Computed values

Calculations on GeSi13 (space group R3) with PBEsol yield an elastic constant C13 of 43.48 GPa, an elastic constant C33 of 189.3 GPa, an elastic constant C44 of 55.30 GPa, a Poisson's ratio (Hill average) of 0.229, a Vickers hardness (empirical estimate) of 9.191 GPa and a longitudinal speed of sound in a polycrystal of 8.213 km/s. With r2SCAN, we obtain for Al (-2% uniaxial deformation along [111]) a theoretical band gap of 0.0 eV. Experimentally, unstrained Al (Fm-3m) has a band gap of 0 eV (a metal, no gap). Calculations on wurtzite GaP (+3% (11-20) biaxial strain) with PBE+D3(BJ) yield a volume of 22 Å³/atom. Experimentally, unstrained GaP (F-43m) has a volume of 20.24 Å³/atom (diffraction). With LDA, we obtain for trigonal ordered Al0.5Ga1.5NP (space group P3m1, #156) (+2.4% (0001) biaxial strain) (remark: doubtful: it includes the strain energy of another functional's geometry) an energy relative to the unstrained cell of 20.17 meV/atom.